half-Heusler titanium cobalt antimonide, +2.4% biaxial strain in the (001) plane, other dimensions held / DFT-PBEsol / hole mass (harmonic mean over directions): 0.750 m_e / energy relative to the unstrained cell: 20.11 meV/atom / mean in-plane stress, positive in tension: 7.994 GPa; vs measured: unstrained TiCoSb (half-Heusler C1b, F-43m): hole mass = 1.9 m_e (single crystal, heavy holes, ARPES)
NaMgAs in P4/nmm, no. 129, +2% biaxial strain in the (001) plane, other dimensions held / TASK / hole mass (harmonic mean over directions): 0.519 m_e
ZnSe (zinc(II) selenide), at 2 GPa / AM05 / hole mass (harmonic mean over directions): 0.237 m_e; vs measured: ZnSe (zincblende, F-43m) at ambient pressure: hole mass = 0.6 m_e (300 K)
wurtzite zinc(II) sulfide, at 2.5 GPa / PBE+D3 / hole mass (harmonic mean over directions): 0.442 m_e; vs measured: ZnS (P63mc) at ambient pressure: hole mass = 1.4 m_e (along c, top)
LiF (lithium fluoride), at 6 GPa / DFT (LDA) (remark: doubtful) / hole mass (harmonic mean over directions): 2.228 m_e
ordered Mg₀.₅Zn₀.₅Se in P3m1, no. 156, +1% biaxial strain in the (0001) plane / DFT (LDA) / hole mass (harmonic mean over directions): 0.379 m_e
c-boron nitride / RPBE / hole mass (harmonic mean over directions): 0.522 m_e
InAl₂P₂N in I4̄m2, no. 119 / DFT-PBEsol / hole mass (harmonic mean over directions): 0.186 m_e / shear modulus (Hill average): 44.06 GPa / Young's modulus (Hill average): 114.9 GPa / elastic constant C11: 177.6 GPa / elastic constant C12: 68.75 GPa
HfSnO₄ in I4₁md, no. 109 / r2SCAN+rVV10 / hole mass (harmonic mean over directions): 1.719 m_e
KO₃Br in R3m, no. 160 / WC / hole mass (harmonic mean over directions): 1.584 m_e
ilmenite-type MgSnO3 in R-3 / DFT-PBEsol (remark: doubtful) / hole mass (harmonic mean over directions): 1.811 m_e
CdTe (cadmium telluride) / DFT-PBE / hole mass (harmonic mean over directions): 0.137 m_e; vs measured: hole mass = 0.72 m_e
cubic perovskite cesium calcium fluoride / DFT-PBE (remark: doubtful) / hole mass (harmonic mean over directions): 3.654 m_e
K₃Sb (potassium antimonide) in P6₃/mmc, no. 194 / PBE+D3 (remark: doubtful) / hole mass (harmonic mean over directions): 1.441 m_e
rock-salt CaS in Fm-3m, at 1 GPa / DFT (LDA) / hole mass (harmonic mean over directions): 0.441 m_e
AgNCO in R3m, no. 160 / TASK (remark: doubtful) / hole mass (harmonic mean over directions): 1.336 m_e
rorisite (CaFCl) in P4/nmm, no. 129, +3% biaxial strain in the (001) plane / DFT (LDA) (remark: doubtful) / hole mass (harmonic mean over directions): 1.524 m_e
MgTe (magnesium telluride) in Cmc2₁, no. 36 / GLLB-SC / hole mass (harmonic mean over directions): 0.552 m_e
rock-salt barium sulphide, -1% biaxial strain in the (001) plane / PW91 / hole mass (harmonic mean over directions): 0.590 m_e
matlockite-type BaFCl in P4/nmm / GLLB-SC / hole mass (harmonic mean over directions): 2.147 m_e
wurtzite ZnO in P63mc, +2.25% biaxial strain in the (0001) plane / DFT (LDA) / hole mass (harmonic mean over directions): 0.495 m_e / energy relative to the unstrained cell: 7.616 meV/atom / mean in-plane stress, positive in tension: 4.689 GPa; vs measured: unstrained ZnO (P63mc): hole mass = 0.59 m_e (overall value)
hexagonal lanthanum oxysulfide in P3̄m1, no. 164 / DFT-r2SCAN / hole mass (harmonic mean over directions): 1.584 m_e
O3-type sodium cobalt oxide, +0.5% biaxial strain in the (0001) plane / LDA (VWN) (remark: doubtful) / hole mass (harmonic mean over directions): 3.494 m_e
Rb₂HgO₂ in I4/mmm, no. 139, on the lattice of Cs2HgO2 / GLLB-SC (remark: doubtful) / hole mass (harmonic mean over directions): 3.820 m_e